First-principles data

At the MACE-MPA-0 (machine-learned potential) level, orthorhombic ZrTiO₄ (zirconium titanate) [Pmn2₁] (periodic 2/2 multilayer) shows a volume of 13.6 Å³ per atom.
According to OFR2, tetragonal PtSiGe [P4/nmm] (periodic 1/1 multilayer) has a volume of 17.0 Å³ per atom.
At the r2SCAN+rVV10 level, 3R-molybdenum disulfide [R3m] shows a volume of 18.0 Å³ per atom. Measurements on MoS2 (R3m) find a volume of 17.61 Å³/atom (diffraction).
At the DFT (r2SCAN) level, Sc2AsS [R-3m] shows a volume of 19.1 Å³ per atom.
According to DFT (r2SCAN), orthorhombic AgIn [Pnma] has a volume of 20.9 Å³ per atom.
According to DFT (r2SCAN), Pd2Pb2SeS [P21] (4 + 4 superlattice) has a volume of 21.6 Å³ per atom.
According to EAM (force field), tetragonal Fe₂Pd₄CuAg [P4/mmm] (periodic 2/2 multilayer) has a volume of 14.0 Å³ per atom.
At the OFR2 level, tetragonal MoW [P4/nmm] (periodic 4/4 multilayer) shows a volume of 15.6 Å³ per atom.
According to SevenNet-l3i5 (machine-learned potential), tetragonal SnGeO₄ [I4̄m2] has a volume of 12.6 Å³ per atom.
According to DFT-PBEsol, monoclinic CoGe [C2/m] has a volume of 12.8 Å³ per atom.
According to DFT (r2SCAN), PtGaSi [P4/nmm] has a volume of 16.6 Å³ per atom.
At the hybrid DFT (HSE06) level, cubic Zn₂Si [Fm3̄m] shows a volume of 17.1 Å³ per atom.
According to DFT-PBEsol, orthorhombic YNi₂SiGe [Pma2] (periodic 2/2 multilayer) has a volume of 15.0 Å³ per atom.
At the MS-PBEl level, orthorhombic Ti₃Nb₃Si₂ [Pmm2] (periodic 1/1 multilayer) shows a volume of 16.2 Å³ per atom.
According to DFT (r2SCAN), orthorhombic CuHg₂GaSe₂S₂ [Fmm2] (periodic 1/1 multilayer) has a volume of 23.8 Å³ per atom.
According to PET-MAD-S 1.6 (machine-learned potential), rhombohedral Sc₂GeS [R3̄m] has a volume of 19.5 Å³ per atom.